Simulation summary

Hf2N4TiV (space group P2/m) was studied in MACE-MPA-0 (machine-learned potential), where its V/N equals 10.5 Å^3/atom. Within MACE-MPA-0 (machine-learned potential), Sc2GaAl (space group Cmmm) is found to have a G_VRH of 44.65 GPa, a polycrystalline Young's modulus (Hill) of 111.9 GPa, a Poisson's ratio from the Hill-averaged bulk and shear moduli of 0.253, a longitudinal wave velocity of the polycrystalline aggregate of 5.779 km/s, a polycrystalline shear wave velocity of 3.322 km/s and a Debye temperature from elastic constants of 410.6 K. Li2MnO2F (space group Cc) (+2% biaxial strain in the (001) plane) was studied in GGA-PBEsol, where its unit-cell parameter a equals 5.164 angstrom, its b-axis lattice constant equals 8.916 angstrom, its cell parameter along the c axis equals 5.033 angstrom, its density equals 3.686 g cm⁻³, its mean nearest-neighbour (NN) spacing equals 1.949 angstrom and its smallest first-neighbour distance of oxygen equals 1.899 angstrom. Within rev-vdW-DF2, CGeSn2 (space group P-4m2) is found to have a lowest optical phonon frequency at Γ (imaginary shown as negative) of 64.68 1/cm. Within rSCAN, a 2D slab of BiInSeTe2 (remark: doubtful) is found to have an ionization potential of 5.89 eV. Within vdW-DF-C09, β-CdH2O2 is found to have a stiffness matrix element C33 of 71.86 GPa, a stiffness matrix element C44 of 24.55 GPa and a Poisson's ratio from the Hill-averaged bulk and shear moduli of 0.305. Within GGA-PBE, B3InP4 (space group P-43m) (fixed GaB3P4 cell) is found to have a mean nearest-neighbour (NN) spacing of 2.049 angstrom and an average of the 4 shortest interatomic distances from the In site of 2.311 angstrom. Within SevenNet-l3i5 (machine-learned potential), AuNi7 (space group P4/mmm) is found to have an enthalpy of formation of 0.06 eV per atom. VNbO4 (space group Pc) was studied in GGA-PBE, where its mean density of states in a window of roughly ±0.4 eV centred on EF equals 0.386 states/eV per atom, its spin polarization P close to the Fermi level equals 74.66 % and its maximum site-projected spin moment equals 1.301 μB. O4TiZr (space group Cmmm) was studied in vdW-DF, where its V/N equals 12.2 Å^3/atom. cubic Mn3Ga (space group Fm-3m) (-0.5% biaxial strain in the (001) plane) was studied in GGA-PBE (remark: not the ground state), where its mean carrier speed at the Fermi energy equals 1.493 10⁵ m/s, its maximum site-projected spin moment equals 1.320 μB, its elastic strain energy equals 0.166 meV atom⁻¹ and its ⟨σ∥⟩ (tension positive) equals -0.371 GPa. Experiment gives unstrained Mn3Ga (I4/mmm) an ordered moment of 3 μB (powder, for Mn, neutron diffraction). Within MS2, Te (space group C2/m) (external pressure of 0.5 GPa) (remark: doubtful: the k-mesh, or the interpolation on it, may be too coarse) is found to have a mean density of states in a window of roughly ±0.4 eV centred on EF of 0.441 states/eV per atom. Within GGA-PBE, LiMgPt4 (space group P-6) (+1.2% biaxial strain in the (0001) plane) is found to have a mean density of states in a window of roughly ±0.2 eV centred on EF of 0.509 states/eV per atom, an elastic strain energy of 4.649 meV atom⁻¹ and a ⟨σ∥⟩ (tension positive) of 3.748 GPa. InGaP2 (space group P3m1) (-3% biaxial strain in the (0001) plane) was studied in GFN1-xTB (tight binding), where its V/N equals 23.1 Å^3/atom. Within WC, wurtzite GaP (space group P63mc) (remark: doubtful: it includes the strain energy of another functional's geometry) is found to have a total energy with respect to the R-3m structure of -118.8 meV atom⁻¹. Within Tersoff (force field), Si is found to have a V/N of 20.0 Å^3/atom. In the lab, it shows a volume of 20.02 Å³/atom (298 K, diffraction).